{"formula": "monoclinic Li3MgCd2P3", "sg": "C2/m, monoclinic", "xc": "r2SCAN", "average volume per atom [Å3/atom]": 18.7}
{"formula": "LuMgAu", "sg": "P-62m", "xc": "r2SCAN", "average volume per atom [Å3/atom]": 21.5}
{"formula": "monoclinic K3TaMn2P4", "sg": "Cm, monoclinic", "xc": "r2SCAN+rVV10", "average volume per atom [Å3/atom]": 25.1}
{"formula": "hexagonal BiBr3", "sg": "P6_3/mmc, hexagonal", "lab value": "BiBr3 (C2/m): volume 36.37 Å³/atom (diffraction)", "xc": "r2SCAN+D4", "average volume per atom [Å3/atom]": 39.6}
{"formula": "tetragonal CaF2", "sg": "P4_2/mnm, tetragonal", "case": "non-spin-polarized", "lab value": "CaF2 (Fm-3m): volume 13.50 Å³/atom (100 K, diffraction)", "xc": "r2SCAN", "average volume per atom [Å3/atom]": 15.8}
{"formula": "monoclinic K5Ru8P9", "sg": "C2/m, monoclinic", "xc": "r2SCAN+rVV10", "average volume per atom [Å3/atom]": 20.6}
{"formula": "Rb2CuInCl6", "sg": "Fm-3m", "xc": "r2SCAN+rVV10", "average volume per atom [Å3/atom]": 25.2}
{"formula": "Sr(N3)Br", "sg": "P21/m", "xc": "HSE06", "average volume per atom [Å3/atom]": 18.5}